DFT results

Compound & Space group & System & Functional & Remark & Result & expt. \\
\hline
In3AlN4 & Cm & +1.5% biaxial strain in the (001) plane & PET-OMAD-S (machine-learned potential) & - & strain-induced change in total energy 4.463 meV/atom; direction-averaged in-plane stress σ$_{ip}$ (positive for tension) 3.304 GPa & - \\
Ta-Co-Al compound TaCoAl$_{10}$ & R$\bar{3}$ & - & PBEsol & - & DOS within ~0.4 eV of E$_{F}$ 0.355 states/eV per atom & - \\
alpha-PbO2-type SnO$_{2}$ & - & - & optB88-vdW & - & atomic volume 12.4 Å³/atom & SnO2 (P42/mnm): volume 11.92 Å³/atom (diffraction) \\
SnSi3C2Ge2 & Pmm2 & - & r2SCAN & - & unit cell dimension a 3.141 Å; length of lattice vector b 7.821 Å; c lattice constant 5.404 Å; mass per unit volume 4.657 g cm⁻³; average nearest-neighbor distance 2.078 Å; shortest Ge–X distance (X in the first shell) 2.385 Å & - \\
ZnSiO$_{3}$ & Imm2 & started as Cm & r2SCAN & - & mass per unit volume 5.399 g cm⁻³; average nearest-neighbor distance 1.827 Å; unit cell dimension a 2.743 Å; length of lattice vector b 10.85 Å; c lattice constant 5.851 Å; minimum nearest-neighbour distance for Zn 1.983 Å & ZnSiO3 (ilmenite, R-3): density 5.253 g/cm³ (X-ray density, powder X-ray diffraction) \\
PtSSe & P3m1 & - & PBE+D3(BJ) & - & formation enthalpy -0.41 eV/atom & - \\
OsRuAs4 & P2/m & - & PET-MAD-S 1.6 (machine-learned potential) & - & formation enthalpy -0.36 eV/atom & - \\
HfN (hafnium nitride) & P6$_{3}$/mmc & - & r2SCAN & - & mass per unit volume 13.38 g cm⁻³; average nearest-neighbor distance 2.290 Å; unit cell dimension a 3.142 Å; ⟨d$_{NN}$⟩ (Hf site, 6-fold coordination) 2.290 Å & HfN (Fm-3m): density 13840 kg/m³ \\
Sn$_{2}$GeSiO$_{8}$ & Imm2 & -1.2% biaxial strain in the (001) plane & SevenNet-l3i5+D3(BJ) (machine-learned potential) & - & atomic volume 10.4 Å³/atom & - \\
Sc$_{5}$Ga$_{2}$N$_{7}$ (scandium gallium nitride) & R$\bar{3}$m & - & MACE-MPA-0 (machine-learned potential) & - & isotropic shear modulus μ (Hill approximation) 121.2 GPa; VRH Young's modulus 303.3 GPa; c$_{11}$ 398.1 GPa; c$_{12}$ 124.2 GPa; c$_{13}$ 91.66 GPa; c$_{33}$ 415.4 GPa & - \\
YAgTe$_{2}$ (yttrium silver telluride) & P$\bar{4}$2$_{1}$m & - & PBE & - & calculated energy gap 0.90 eV & - \\
Li-In compound Li$_{5}$In$_{4}$ & P$\bar{3}$m1 & +2.4% uniaxial strain along [11-20] & r2SCAN & doubtful: the cell may not be fully relaxed & average nearest-neighbor distance 2.877 Å; shortest In–X distance (X in the first shell) 2.846 Å & - \\
Pd-Pb compound PdPb$_{2}$ & I4/mcm & -0.5% biaxial strain in the (001) plane & PET-OMat-S (machine-learned potential) & - & strain-induced change in total energy 0.378 meV/atom; direction-averaged in-plane stress σ$_{ip}$ (positive for tension) -0.510 GPa & - \\
CO$_{2}$ & P6$_{2}$22 & - & r2SCAN & - & atomic volume 8.0 Å³/atom & CO2 (Pa-3): volume 14.82 Å³/atom (150 K, diffraction) \\
Sr3In & Fm-3m & - & PW91 & - & DOS within ~0.2 eV of E$_{F}$ 0.707 states/eV per atom; average v$_{F}$ 3.849 10⁵ m/s & - \\
GeSi5N8 & R-3m & - & PBE0@PBE & - & calculated energy gap 4.48 eV & - \\
Cs$_{2}$SeBr$_{6}$ & Fm$\bar{3}$m & +1.2% uniaxial strain along [111] & r2SCAN & - & calculated energy gap 2.06 eV & - \\
Y2Pt2SiTe & R3m & - & PBEsol & - & formation enthalpy -1.09 eV/atom & - \\
Ba-Sn compound Ba$_{2}$Sn & Pnma & - & PBE & - & distance from barium to the furthest atom in its first coordination sphere 3.793 Å & - \\
PtS$_{2}$ (platinum sulfide) & P$\bar{3}$m1 & - & optB88-vdW & - & min. optical phonon freq. at Γ (imag. as negative) 288.9 cm-1 & - \\
Ge4SSeTe2 & Pm & - & r²SCAN+rVV10 & - & calculated lowest direct bandgap 0.343 eV & - \\
Na$_{4}$CuPdF$_{8}$ (sodium copper palladium fluoride) & P$\bar{1}$ & +1.6% biaxial strain in the (100) plane, other dimensions held & r2SCAN & - & average nearest-neighbor distance 2.041 Å; shortest Na–X distance (X in the first shell) 2.261 Å; distance from sodium to the furthest atom in its first coordination sphere 2.731 Å & - \\
GeO$_{2}$ & C2/m & - & PBEsol & - & calculated energy gap 1.32 eV & GeO2 (amorphous): optical gap 5.63 eV \\
Na$_{4}$Mg$_{2}$SeS$_{3}$ & Fmm2 & +4.5% uniaxial strain along [010], other dimensions held & PBEsol & - & strain-induced change in total energy 7.000 meV/atom; longitudinal stress in uniaxial tension (+) or compression (−) 2.162 GPa & - \\
L12 MgAg$_{3}$ & Pm$\bar{3}$m & - & WC & - & DOS within ~0.2 eV of E$_{F}$ 0.283 states/eV per atom; average v$_{F}$ 12.67 10⁵ m/s & - \\
SrCaSn$_{2}$O$_{6}$ (strontium calcium tin oxide) & P4/mmm & - & PBEsol & doubtful: it includes the strain energy of another functional's geometry & formation enthalpy -2.06 eV/atom & - \\
Pt-In-Ga compound Pt$_{2}$In$_{3}$Ga & P$\bar{4}$m2 & - & PBE & - & formation enthalpy -0.48 eV/atom & - \\
alpha-quartz SiO$_{2}$ & - & +3% uniaxial strain along [1-100] & r2SCAN & - & atomic volume 12.9 Å³/atom & unstrained SiO2 (P3221): volume 13.03 Å³/atom (diffraction) \\
CsLiTa$_{2}$O$_{6}$ (cesium lithium tantalum oxide) & R3m & - & PBE & - & m$_{h}$* (harmonic average over directions) 1.718 m_e & - \\
1T-SnSe2 & P-3m1 & - & HSE06@PBE & - & calculated energy gap 0.93 eV & band gap 1.03 eV (n-type) \\
TlInSSe & P4/mmm & - & PBE & - & DOS within ~0.2 eV of E$_{F}$ 0.504 states/eV per atom; average v$_{F}$ 7.144 10⁵ m/s & - \\
L12 CuNi$_{3}$ & - & at 8 GPa & PBEsol & doubtful & total magnetic moment per atom 0.35 Bohr magnetons per atom & - \\